Computed values

Within r2SCAN meta-GGA, VNiGe (Pnma, no. 62) is found to have a cell volume per atom of 13.2 A^3/atom.

Ba3Sn4Bi (I4/mcm) was studied in r2SCAN+rVV10, where its cell volume per atom equals 35.4 A^3/atom.

Experiment gives CdPo (F-43m) a volume of 37.01 Å³/atom (diffraction). CdPo (F-43m) was studied in HSE06 hybrid DFT, where its cell volume per atom equals 38.5 A^3/atom.

SrAu2Al3 (C2/m) was studied in r2SCAN meta-GGA, where its cell volume per atom equals 20.3 A^3/atom.

Experiment gives TaIrSi (Pnma) a volume of 14.64 Å³/atom (diffraction). Within r2SCAN+rVV10, TaIrSi (Pnma, no. 62) is found to have a cell volume per atom of 14.6 A^3/atom.

Hf$_{2}$ZrN (Cmmm, no. 65) was studied in r2SCAN meta-GGA, where its cell volume per atom equals 17.6 A^3/atom.

NiGeTeO$_{6}$ (P$\bar{3}$1c, no. 163) was studied in HSE06 hybrid DFT, where its cell volume per atom equals 10.6 A^3/atom.

Within r2SCAN+rVV10, AgAl$_{5}$Te$_{8}$ (P$\bar{4}$2m, no. 111) is found to have a cell volume per atom of 31.2 A^3/atom.

Within r2SCAN meta-GGA, TiNb$_{6}$Mo$_{3}$ (P2$_{1}$/m, no. 11) is found to have a cell volume per atom of 17.0 A^3/atom.

Within GGA-PBEsol, CaHfSb$_{2}$ (R$\bar{3}$m, no. 166) is found to have a cell volume per atom of 26.9 A^3/atom.

ordered GeSe$_{0.5}$S$_{0.5}$ (Pmc2$_{1}$, no. 26) was studied in HSE06+D3, where its cell volume per atom equals 22.4 A^3/atom.

Sc$_{4}$PtTe (P2$_{1}$/m, no. 11) was studied in r2SCAN meta-GGA, where its cell volume per atom equals 21.9 A^3/atom.

Hf$_{11}$N$_{12}$ (P$\bar{1}$, no. 2) was studied in r2SCAN+rVV10, where its cell volume per atom equals 11.9 A^3/atom.

MgGa2Se4 (I-4) was studied in r2SCAN+rVV10, where its cell volume per atom equals 25.1 A^3/atom.

Within r2SCAN meta-GGA, Co4Rh (I4/m) is found to have a cell volume per atom of 11.7 A^3/atom.

Within r2SCAN meta-GGA, V$_{3}$GeC$_{2}$ (P6$_{3}$/mmc, no. 194) is found to have a cell volume per atom of 10.8 A^3/atom.

Within r2SCAN meta-GGA, Ta$_{3}$C$_{2}$ (P$\bar{3}$m1, no. 164) is found to have a cell volume per atom of 12.8 A^3/atom.

Within r2SCAN+rVV10, BaBrCl (barium bromide chloride) (P4/nmm, no. 129) is found to have a cell volume per atom of 31.6 A^3/atom.

As measured, SrVO3 (Pm-3m) has a volume of 11.35 Å³/atom (diffraction). Within GGA-PBEsol, cubic SrVO$_{3}$ (Pm$\bar{3}$m, no. 221) is found to have a cell volume per atom of 11.1 A^3/atom.

Within r2SCAN meta-GGA, Ag$_{16}$Mg$_{7}$Ga$_{8}$GeF$_{56}$ (C2/m, no. 12) is found to have a cell volume per atom of 13.0 A^3/atom.

Within r2SCAN meta-GGA, Nb$_{2}$Sb$_{4}$O$_{15}$ (P2$_{1}$, no. 4) is found to have a cell volume per atom of 14.7 A^3/atom.

Within r2SCAN meta-GGA, Fe3Pt4Ag (P4/mmm) is found to have a cell volume per atom of 14.5 A^3/atom.

Within HSE06 hybrid DFT, Ag$_{2}$ZnSiSe$_{4}$ (Pc, no. 7) is found to have a cell volume per atom of 24.5 A^3/atom.

Within GGA-PBEsol, Cu4SiP8 (I41/a) is found to have a cell volume per atom of 15.9 A^3/atom.